Simulation summary

crystal & symmetry & experiment & theory & V/N [Å³/atom] \\
\hline
aluminum orthoborate & Pna2_1, no. 33 & AlBO3 (R-3c): volume = 7.91 Å³/atom (diffraction) & r²SCAN & 8.2 \\
FeO4Zr & C2/c, no. 15 & - & r²SCAN+U & 10.4 \\